First-principles data

FePd (iron palladium) [No. 166]
functional: LDA
magnetic moment: 1.56 μB per atom
experimental value: FePd (disordered fcc, Fm-3m): saturation moment per atom = 1.5 μB (298 K, atomically disordered)

C15 YFe2 [No. 227], (111)-plane biaxial strain: -3%
functional: PBE
magnetic moment: 1.00 μB per atom
experimental value: unstrained YFe2 (Fd-3m): saturation moment per atom = 0.9667 μB (4.2 K, saturation magnetization)

LiFeS2O8 [No. 12]
functional: PBEsol
magnetic moment: 0.42 μB per atom

NaSc2FeO6 [No. 148], lattice parameters set to NaLa2FeO6 values
functional: r2SCAN
magnetic moment: 0.30 μB per atom

RuTaO4 [No. 65]
functional: LDA
magnetic moment: 0.12 μB per atom

YCoSn4 [Cmmm]
functional: PBE
magnetic moment: 0.00 μB per atom

VSn2S6 [No. 164]
functional: r2SCAN+D3(BJ)
magnetic moment: 0.11 μB per atom

Mn2FeNi9 [No. 65]
functional: PBEsol
magnetic moment: 1.22 μB per atom

Cs3CoZn2F9 [P63/mmc]
functional: r2SCAN
magnetic moment: 0.20 μB per atom

Fe2CoNi [No. 47]
functional: PBEsol
magnetic moment: 1.78 μB per atom

CrHf4NbN6 [No. 164]
functional: PBEsol
magnetic moment: 0.15 μB per atom

FeO (ferrous oxide) [No. 216], lattice parameters set to FeN values
functional: PBE
remark: doubtful
magnetic moment: 1.78 μB per atom

spinel Mg2VO4, sheared by +1.2% between the [001] and [110] axes
functional: LDA
magnetic moment: 0.14 μB per atom

CoPd [No. 156], (11-20)-plane biaxial strain: -1%
functional: PBE
magnetic moment: 1.05 μB per atom
experimental value: unstrained CoPd (phase not stated): saturation moment per atom = 1.16 μB

NiFe [No. 166], (0001) in-plane biaxial strain of +1.5%, no out-of-plane cell relaxation
functional: PBE
magnetic moment: 1.59 μB per atom
experimental value: unstrained NiFe (alloy, Fm-3m): saturation moment per atom = 1.64 μB (magnetic induction)

Mn2STe [No. 6], +0.75% uniaxial deformation along [100]
functional: r2SCAN+rVV10
magnetic moment: 0.00 μB per atom

Mg7Ti [P-6m2]
functional: PBE
magnetic moment: 0.18 μB per atom

CoPd2Pt [No. 10], lattice parameters set to CoPd2Ni values
functional: PBEsol
magnetic moment: 0.68 μB per atom

Hg2CrO4 [I4/mmm]
functional: PBE
magnetic moment: 0.14 μB per atom

InCrO3 [No. 33]
functional: PBE
magnetic moment: 0.60 μB per atom

barium monoferrite (BaFe2S4), (001)-plane biaxial strain: +2.4%
functional: AM05
magnetic moment: 0.00 μB per atom

Li2CoCl4 [No. 65], (001)-plane biaxial strain: -4.5%
functional: HSE06
magnetic moment: 0.43 μB per atom
experimental value: unstrained Li2CoCl4 (Cmmm): saturation moment per atom = 0.34 μB (powder, in a saturating field, 2.5 K, SQUID magnetisation at 70 kOe)

Fe2CoPdNi4 [No. 47]
functional: optB88-vdW
magnetic moment: 1.26 μB per atom

ThCr2Si2-type LaCo2P2
functional: PBEsol
magnetic moment: 0.15 μB per atom
experimental value: saturation moment per atom = 0.16 μB